First-principles data

Q: What does DFT-LDA give for GeBiSbTe4 (R3m) (-0.5% biaxial strain in the (0001) plane) (remark: doubtful: the gap is so narrow that the bands may be inverted)?
A: The directional harmonic mean hole mass ⟨1/mh*⟩⁻¹ is 0.293 m0.

Task: estimate the rev-vdW-DF2 result for TaSnPtS6 (P3m1) (-3% uniaxial strain along [1-100]).
Answer: cell parameter a 3.465 Å, unit-cell parameter c 17.12 Å, crystal density 6.291 g/cm³, average nearest-neighbour interatomic distance 2.466 Å, minimum distance from Pt to its nearest neighbors 2.376 Å and longest Pt–X distance (X = first-shell neighbor) 2.393 Å

Q: What does DFT (PBEsol) give for ZrTi3O8 (Cm) (+1% biaxial strain in the (010) plane)?
A: The directional harmonic mean hole mass ⟨1/mh*⟩⁻¹ is 3.110 m0, the elastic strain energy is 1.999 meV atom⁻¹ and the mean in-plane stress (negative in compression) is 2.696 GPa.

Q: What does GFN1-xTB (tight binding) give for Si₆CGe₅ (P3m1) (+1.6% biaxial strain in the (0001) plane)?
A: The DOS near EF (about ±0.4 eV) is 0.099 states/eV per atom, the elastic strain energy is 6.114 meV atom⁻¹ and the mean in-plane stress (negative in compression) is 2.867 GPa.

Q: What does MS2 give for wurtzite InSb?
A: The average volume per atom is 35 Å³ per atom.
Experimentally, InSb (F-43m) has a volume of 33.98 Å³/atom (diffraction).

Task: estimate the DFT (r2SCAN) result for an isolated sheet of NbRbCl₆.
Answer: directional harmonic mean hole mass ⟨1/mh*⟩⁻¹ 1.445 m0

Q: What does PET-OMat-S (machine-learned potential) give for WMoO6 (Pmm2)?
A: The lowest optical phonon frequency at Γ (imaginary shown as negative) is -280.1 cm-1.

Q: What does DFT (PBEsol) give for CuCd4As3 (P-6m2)?
A: The cell parameter a is 4.716 Å, the unit-cell parameter c is 8.803 Å, the crystal density is 7.229 g/cm³, the average nearest-neighbour interatomic distance is 2.726 Å, the minimum distance from As to its nearest neighbors is 2.569 Å and the longest As–X distance (X = first-shell neighbor) is 3.117 Å.